Q: What does r²SCAN+SOC give for Pb3SiGe4 (P-43m)?
A: The density of states within about 0.2 eV of the Fermi level is 0.095 states/eV per atom.

Q: What does DFT-LDA give for GaSc5N6 (P-6m2) (+3% uniaxial strain along [0001])?
A: The hole mass (harmonic mean over directions) is 0.287 m_e, the energy relative to the unstrained cell is 10.06 meV/atom and the uniaxial stress, positive in tension is 8.295 GPa.

Task: estimate the LDA (VWN) result for ZnHgI4 (P-4m2).
Answer: hole mass (harmonic mean over directions) 0.508 m_e

Experimentally, InP (F-43m) has a formation enthalpy of -75 kJ/mol (298 K, thermochemical tables).
Task: estimate the GGA-PBE result for wurtzite InP (P63mc).
Answer: formation energy -0.23 eV per atom

Task: estimate the PBE0@PBE result for KBiO2 (R-3m).
Answer: computed smallest direct gap 3.522 eV

As measured, Si0.5Ge0.5 (diamond-type random alloy, Fd-3m) has a highest zone-centre phonon of 490 cm⁻¹ (film, 300 K, Raman scattering).
Q: What does GGA-PBE give for zinc-blende Si0.5Ge0.5 ((110) plane strained biaxially by -1.2%) (remark: without LO-TO splitting)?
A: The highest zone-center phonon frequency is 412 cm⁻¹.

Q: What does GW (G0W0 from PBE) give for ordered AlSe0.5S0.5 (P-6m2) (pressurized to 1 GPa)?
A: The computed band gap is 2.05 eV.

Experiment gives unstrained Pt2Si (I4/mmm) a volume of 15.49 Å³/atom (diffraction).
Task: estimate the GGA-PBEsol result for hexagonal Pt2Si ((0001) plane strained biaxially by -2.4%).
Answer: volume 14.2 Å³ per atom